{"formula": "Ac₂AsTe", "sg": "#166", "xc": "PBEsol", "volume [Å³ per atom]": 34.0}
{"formula": "PtTe", "sg": "#166", "xc": "optB86b-vdW", "volume [Å³ per atom]": 23.2, "measured": "volume 22.65 Å³/atom (diffraction)"}